Calculated properties

Compound & Space group & Case & Theory & Remark & Result & lab value \\
\hline
AuGaSe$_{2}$ & #160 & - & MACE-MPA-0 (machine-learned potential) & - & stiffness matrix element C44 5.03 GPa; Poisson's ratio (Voigt–Reuss–Hill average) 0.386; longitudinal wave speed c$_{L}$ in a polycrystal 2.604 km s⁻¹; polycrystalline transverse sound velocity 1.122 km s⁻¹; elastic Debye temperature θ$_{D}$ 125.2 K & - \\
HgZnS2 & P63mc & +1.6% uniaxial strain along [11-20] & PBEsol & without LO-TO splitting & maximum zone-center phonon frequency (no LO-TO splitting) 327 cm-1 & - \\
MgZn5O6 & P3m1 & +2% biaxial strain in the (0001) plane & PBEsol & - & out-of-plane strain ε$_{⊥}$ for the (0001) orientation -2.179 % & - \\
SnGe$_{3}$Te$_{4}$ & #6 & -1% (001) biaxial strain & rev-vdW-DF2 & doubtful & density of electronic states g(E) within roughly 0.2 eV on either side of the Fermi level 0.046 states/eV per atom & - \\
Ca3WO6 & R-3 & -2% biaxial strain in the (0001) plane & LDA & - & calculated band gap 3.30 eV & unstrained Ca3WO6 (P21/c): band gap 3.6 eV (powder, diffuse reflectance) \\
CdMnZnS3 & Imm2 & +0.75% biaxial strain in the (001) plane & PBEsol & - & volume 21.2 Å3/atom & - \\
BiSb3Se2Te4 & R3m & - & LDA & doubtful: it includes the strain energy of another functional's geometry & heat of formation -0.18 eV per atom & - \\
Al$_{3}$PAs$_{2}$ & #20 & - & PBE & - & ρ 3.198 g cm⁻³; average nearest-neighbor distance 2.425 Å; a-axis lattice constant 5.660 Å; unit-cell edge length b 16.97 Å; lattice constant c 5.659 Å & - \\
wurtzite CuI & - & under uniaxial strain of -0.8% in the [0001] direction & GFN1-xTB (tight binding) & - & energy relative to the unstrained structure 0.405 meV/atom; uniaxial stress (+ tensile, − compressive) -0.540 GPa & - \\
RbYOTe & #25 & - & HSE06 & - & calculated band gap 0.91 eV & - \\
CoVCrO4 & Imma & - & PBE+U & - & heat of formation -2.18 eV per atom & - \\
MnTe & #225 & +1.5% (111) biaxial strain & RPBE & not the ground state & volume 25.9 Å3/atom & unstrained MnTe (P63/mmc): volume 25.70 Å³/atom (300 K, diffraction) \\